Computed values

We ran SCAN on MoTi4C5 in I4/m, tetragonal (remark: doubtful: it includes the strain energy of another functional's geometry) and found that its formation enthalpy is -0.85 eV atom⁻¹.

When Sn3AuN in Pm-3m, cubic is calculated with r²SCAN, the formation enthalpy is 0.60 eV atom⁻¹.

We ran optPBE-vdW on Ga2BNP2 in Cm and found that its direction-averaged hole mass mh (harmonic mean) is 0.274 m₀.

When LiAlSe2O8 in C2/m is calculated with r2SCANh, the theoretical direct band gap is 4.970 eV.

When ZrVGe in I4/mmm, tetragonal is calculated with GGA-PBEsol, the electronic density of states near the Fermi level (within about 0.4 eV) is 0.637 states/eV per atom.

We ran PET-OMat-S+D3(BJ) (machine-learned potential) on Cd4Zn3S5Te2 in R3m, rhombohedral and found that its elastic stiffness coefficient c44 is 13.54 GPa, its VRH Poisson's ratio is 0.361, its longitudinal sound velocity vl (polycrystalline) is 3.888 km/s, its aggregate shear-wave velocity VS is 1.815 km/s and its elastic-constant Debye temperature TD is 208.1 K.

We ran PET-OMat-S (machine-learned potential) on Mo3Ni in Pm-3n, cubic (in the Ta3Ni lattice) (remark: without LO-TO splitting) and found that its highest optical phonon frequency at Γ is 179 cm^-1.

We ran GGA-PBEsol on HfV3P2 in I4mm, tetragonal and found that its V/N is 13.6 Å3/atom.

We ran HSE06+BSE on InScO3 in R32, rhombohedral (in the InGaO3 lattice) and found that its refractive index n at 589 nm with electron-hole interaction is 2.067.

We ran BEEF-vdW on BiTeO in I4/mmm and found that its V/N is 24.9 Å3/atom.

When Al3NP2 in P3m1, trigonal (under 5 GPa pressure) is calculated with GGA-PBEsol (remark: without LO-TO splitting), the highest optical phonon frequency at Γ is 693 cm^-1.

When Ga2Si2O7 in C2/m, monoclinic (in the Al2Si2O7 lattice) is calculated with TASK, the theoretical band gap Eg is 6.47 eV.

When Ba4CaBi2O2 in P4/mmm, tetragonal is calculated with MS1, the formation enthalpy is -1.79 eV atom⁻¹.

When Mg6In2N in Fm-3m is calculated with GGA-PBEsol, the V/N is 19.1 Å3/atom.

When WIrO4 in Cmmm, orthorhombic is calculated with r²SCAN, the crystallographic density Dx is 11.05 g cm⁻³, the mean nearest-neighbor separation is 1.966 Å, the a is 6.534 Å, the b lattice parameter is 6.692 Å, the unit cell dimension c is 3.024 Å and the average of the 6 shortest interatomic distances from the W site is 1.979 Å.

When Cu7Sn in Fm-3m, cubic is calculated with MACE-MPA-0 (machine-learned potential), the bulk elastic modulus is 123 GPa.

We ran SevenNet-0 (machine-learned potential) on NbZr2 in P6/mmm, hexagonal and found that its formation enthalpy is 0.21 eV atom⁻¹.

When PdCuIn4 in I422, tetragonal is calculated with PET-OMat-S (machine-learned potential), the elastic stiffness coefficient c44 is 9.06 GPa, the VRH Poisson's ratio is 0.407, the longitudinal sound velocity vl (polycrystalline) is 3.140 km/s, the aggregate shear-wave velocity VS is 1.244 km/s and the elastic-constant Debye temperature TD is 153.1 K.

When LiTaIrIn in F-43m, cubic (in the LiTaIrAl lattice) is calculated with r²SCAN, the mean nearest-neighbor separation is 2.654 Å and the average of the 8 shortest interatomic distances from the In site is 2.654 Å.

When ScAl3O6 in P-6m2 (on the lattice of ScGa3O6) is calculated with GGA-PBEsol, the theoretical direct band gap is 2.998 eV.

We ran GGA-PBEsol on MgSc2N in R-3m, rhombohedral and found that its formation enthalpy is -1.07 eV atom⁻¹.

We ran GGA-PBEsol on Sr4MnPdO6 in C2/m and found that its V/N is 14.5 Å3/atom.

We ran MACE-MPA-0 (machine-learned potential) on eta-AuSn4 in Ccce (+1.6% biaxial strain in the (001) plane) and found that its V/N is 26.6 Å3/atom. In experiments on unstrained AuSn4 (Aea2), the volume is 24.84 Å³/atom (diffraction).

When Zr2AgZn in Pmm2 is calculated with GGA-PBEsol, the bulk elastic modulus is 112 GPa.

When MnSF in P3m1 is calculated with DFT-LDA (remark: not the ground state; doubtful: it includes the strain energy of another functional's geometry), the formation enthalpy is -1.21 eV atom⁻¹.

When ScSbO4 in Cmmm, orthorhombic is calculated with HSE, the theoretical direct band gap is 3.407 eV.

When ScNbO4 (scandium niobate) in C2/m, monoclinic is calculated with HISS, the V/N is 13.5 Å3/atom.

We ran HSE on Ag4Au4SeS3 in Cm and found that its V/N is 25.3 Å3/atom.

We ran HSE on BaAl2ZrO6 in P-3m1, trigonal and found that its theoretical direct band gap is 4.017 eV.

We ran r2SCAN+D3(BJ)-ATM on Ga2Al2PN3 in Pmm2, orthorhombic (remark: doubtful: the gap is so narrow that the bands may be crossed or inverted) and found that its theoretical direct band gap is 0.130 eV.

We ran PBEsol+U+SOC on Cu2MnSiSe4 in I-42m and found that its electron band mass is 0.12 m₀.

We ran r2SCAN+rVV10 on CaO4Br2 in Ccce, orthorhombic (in the SrO4Br2 lattice) and found that its theoretical band gap Eg is 2.42 eV.